Q: What does HSE06 give for platinum on the bismuth site in Bi4Si3O12 (bismuth orthosilicate) [I-43d] (on 1 of 8 sublattice sites)?
A: The energy of substitution is 4.27 eV.

Q: What does HSE06 give for the (11-20) surface of EuAl2Ge2 [P-3m1] (6.3 Å film)?
A: The net magnetization is 1.40 Bohr magnetons per atom.

Q: What does LDA give for a neutral Ag vacancy (site 4 of 4) in Ag4CuIn [P3m1] (24-atom cell, from the pure elements) (remark: doubtful: it includes the strain energy of another functional's geometry)?
A: The E_f is 1.49 eV.

Task: estimate the PBEsol result for CoPtPdNi [I-4m2].
Answer: C12 183.7 GPa, C13 189.2 GPa, C33 312.8 GPa, C44 140.1 GPa, largest on-site spin moment 1.938 μB and Poisson's ratio νH in the Hill approximation 0.302

Q: What does PBEsol give for Mo substituting for Cr in CrPt5 [Amm2] (1 in 6)?
A: The electronic DOS in a window of about ±0.4 eV centered on the Fermi energy is 1.267 states/eV per atom, the near-EF spin polarization is 7.03 %, the total spin magnetic moment of the cell is 2.653 μB and the largest on-site spin moment is 2.579 μB.

Q: What does MGGAC give for BeHg3Te3S [R3m]?
A: The me* is 0.22 m₀.

Q: What does rev-vdW-DF2 give for a sheet of HfNbSnS6 [P312] (1 layer)?
A: The ΔHf is -0.99 eV atom⁻¹.

Q: What does r2SCAN give for MnV2O4 [I41/amd] (remark: not the ground state)?
A: The near-EF spin polarization is 99.25 % and the largest on-site spin moment is 4.153 μB.
In the lab, MnV2O4 (Fd-3m) shows an ordered moment of 4.2 μB (for Mn, roughly, at 5 K, by neutron diffraction, on a powder).

Task: estimate the HSE06 result for a neutral oxygen vacancy defect (site 3 of 3) in ordered Ba0.5Ca0.5HfO3 [Imm2] (30-atom supercell).
Answer: calculated widest gap in the density of states around EF 3.597 eV and calculated occupied-unoccupied gap 1.901 eV

Task: estimate the PBEsol result for Pd5Zn2Si(100) [Pbam] (slab thickness = 5.4 Å).
Answer: electronic DOS in a window of about ±0.2 eV centered on the Fermi energy 0.416 states/eV per atom

Q: What does LDA give for zinc on the indium site in ordered In0.5Al0.5BP2 [Pmm2] (on 1 of 4 sublattice sites) (remark: doubtful: the k-points may have missed a band edge, or a crossing of bands)?
A: The calculated widest gap in the density of states around EF is 0.272 eV.

Task: estimate the PBEsol result for a neutral zinc vacancy defect (site 5 of 7) in ordered Cd0.125Zn0.875S0.75Se0.25 [P1] (vs. pure elements, 32 atoms/cell) (remark: doubtful).
Answer: E_f 3.32 eV

Q: What does LDA give for Y2Co3Rh [R-3m] (remark: not the ground state; doubtful)?
A: The ΔHf is -0.39 eV atom⁻¹.

Task: estimate the HSE06 result for CuWO4 (copper tungstate) [P2_1/c] (remark: not the ground state).
Answer: lattice parameter along the a axis 5.386 Å, lattice constant b 4.642 Å, cell parameter along the c axis 5.590 Å, density 7.839 g/cm^3, nearest-neighbor distance averaged over all atoms 1.869 Å and lattice angle β of the conventional cell 109.3 deg
Experimentally, CuWO4 (P-1) has a density of 7.5 g/cm³ (298 K).

Q: What does HSE06 give for sodium on the barium site in cubic BaMoO3 (12.5% Na doping)?
A: The electronic DOS in a window of about ±0.4 eV centered on the Fermi energy is 0.281 states/eV per atom.

Q: What does rMS-RPBEl give for L1₂-ordered Pd3Ag(111) (slab thickness = 9.0 Å) (remark: doubtful: it includes the strain energy of another functional's geometry)?
A: The E_surf is 1.23 J/m^2.

Task: estimate the PET-OMat-S (machine-learned potential) result for RuCo2GeSi2 [P4mm].
Answer: C44 46.43 GPa, Poisson's ratio νH in the Hill approximation 0.379, aggregate compressional wave velocity VP 5.456 km/s, transverse acoustic velocity vT in polycrystalline form 2.411 km/s and θD from elastic constants 353.3 K

Q: What does PBEsol+DMFT give for a substitutional chromium impurity in BC8 silicon (on 1 of 64 sublattice sites)?
A: The maximum PM-phase persistent d-shell moment is 3.215 μB and the highest instantaneous on-site magnetic moment of the d electrons is 3.492 μB.

Q: What does PBEsol give for gold on the platinum site (4-fold site) in Y2Pt3ZnGa4 [C222] (on 1 of 9 sublattice sites)?
A: The energy of substitution is 0.65 eV.

Q: What does r2SCAN give for ThNp3O4Se4 [I4mm]?
A: The net magnetization is 0.75 Bohr magnetons per atom.

Task: estimate the r2SCAN result for the neutral oxygen interstitial in LaPdIn4Ga2 [P4/mmm] (32-atom supercell).
Answer: electronic DOS in a window of about ±0.4 eV centered on the Fermi energy 0.285 states/eV per atom

Task: estimate the r2SCAN result for Y substituting for Rh in B2 RhAl [Pm-3m] (1 in 16).
Answer: lattice parameter along the a axis 3.018 Å, mean dopant–neighbour distance over the 8 closest atoms 2.798 Å and volume change per atom 4.144 %

Task: estimate the HSE06 result for CaAu2O4 [I4_1/a].
Answer: lattice parameter along the a axis 6.028 Å and cell parameter along the c axis 10.04 Å
In the lab, CaAu2O4 (I41/a) shows a = 5.987, c = 10.043 Å (single crystal, single-crystal structure refinement).

Q: What does HSE06 give for Ca2Pd6Sb(001) [C2/m] (slab thickness = 12.1 Å)?
A: The workfunction is 4.41 eV.